Volume, by material and method

enargite Cu3AsS4. Calculations give 17.27 Å³/atom with LDA, 17.75 Å³/atom with PBEsol and 18.56 Å³/atom with MACE-MPA-0 (machine-learned potential). Experiment gives 18.27 Å³/atom (diffraction).

(C12H8Cl)Cl (P-1). Calculations give 10.8 Å³/atom with r2SCAN+D4 and 10.75 Å³/atom with HSE06+D3. Measurements give 10.75 Å³/atom (125 K, diffraction).

Tm2ZnS4 (Pnma). Calculations give 23.44 Å³/atom with PBE, 22.47 Å³/atom with PBEsol and 23.16 Å³/atom with PBE0. Measurements give 23.21 Å³/atom (diffraction).

Al6C3N2 (R-3m). Calculations give 11.23 Å³/atom with PBEsol, 11.17 Å³/atom with r²SCAN and 11.17 Å³/atom with HSE06. Experiment gives 11.08 Å³/atom (diffraction).

N3SeS4Cl5 (P21/c). Calculations give 22.45 Å³/atom with r2SCAN+rVV10. In the lab it is 23.00 Å³/atom (diffraction).

Na2Sb(SO4)F3 (Cmce). Calculations give 13.5 Å³/atom with r²SCAN. Experiment gives 13.58 Å³/atom (diffraction).

MnSb2N4H8S4 (C2/c). Calculations give 13.09 Å³/atom with r2SCAN+rVV10. Measurements give 13.35 Å³/atom (293 K, diffraction).

α-quartz SiO2 (P3221). Calculations give 12.86 Å³/atom with PBEsol, 12.19 Å³/atom with LDA and 13.03 Å³/atom with HSE06. Measurements give 12.58 Å³/atom (298 K, diffraction), 12.58 Å³/atom (diffraction) and 12.56 Å³/atom (diffraction).